According to r2SCAN, Al2 Ca1 Cu4 (space group I4/mmm, tetragonal) (with the lattice vectors of CaMg2Cu4) has an average nearest-neighbor distance ⟨dNN⟩ of 2.607 Å and a mean bond length between the Al site and its 10 nearest neighbours of 2.747 Å. According to r2SCAN+D4, Ag1 As1 Li2 S4 (space group I-42m, tetragonal) has a frequency of the lowest Γ-point optical mode (negative values denote imaginary frequencies) of 50.30 1/cm, a mean electronic dielectric constant ε∞ of 5.411, a directionally averaged long-wavelength refractive index of 2.326 and an optical anisotropy Δn (ne − no) of -0.160. At the LDA level, Cd1 Sb4 Zn1 (space group Pc, monoclinic) shows a formation energy of 0.03 eV per atom. At the PBEsol level, K1 O2 Rb1 Zn1 (space group I4mm, tetragonal) shows a volume per atom of 21.3 A^3/atom. According to r2SCAN, paramontroseite VO2 (space group Pnma) has a largest V–ligand distance in the first coordination shell of 2.085 Å. According to HSE06, Mn1 O3 Sr2 (space group Immm, orthorhombic) has a theoretical band gap Eg of 0.00 eV. According to HSE06, PZT 50/50 (Pb2ZrTiO6) (space group Cm, monoclinic) ((010) in-plane biaxial strain of -1.5%) has a largest Ti–ligand distance in the first coordination shell of 1.926 Å and a strain along the (010) plane normal of 0.989 %. According to rVV10, Ga4 S1 Se1 Te2 (space group R3m, rhombohedral) (remark: without LO-TO splitting) has a highest Γ-point phonon frequency of 276 1/cm. At the HSEsol level, Ca4 Ge3 Si1 Zn4 (space group Imm2, orthorhombic) shows a theoretical band gap Eg of 0.00 eV. At the MACE-MPA-0 (machine-learned potential) level, O6 Ru1 Ta1 V1 (space group P4_2nm, tetragonal) shows an elastic stiffness constant C44 of 79.31 GPa and a νH of 0.331. According to r2SCAN, YO2 (space group C2/m) has a Debye temperature ΘD from the average sound velocity of 448.1 K. At the r2SCAN level, Ca2 Pd1 Rh3 (space group R-3m, rhombohedral) (with the lattice vectors of Ca2Rh3Ni) shows a theoretical band gap Eg of 0.00 eV. At the PBEsol level, Pt1 Ti2 (space group I4/mmm, tetragonal) shows a volume per atom of 15.5 A^3/atom. At the r2SCAN level, magnesium telluride (MgTe) (space group P4_2/mnm, tetragonal) shows a volume per atom of 35.2 A^3/atom. When MgTe (P63mc) is measured, the volume is 33.00 Å³/atom (diffraction). According to SevenNet-l3i5 (machine-learned potential), O2 Sc2 Se1 (space group P-3m1, trigonal) ([0001] axis strained uniaxially by -1%) (remark: without LO-TO splitting) has a highest Γ-point phonon frequency of 490 1/cm. According to HSE06, Al1 Sc1 Zr2 (space group I-4m2, tetragonal) has a formation energy of -0.25 eV per atom.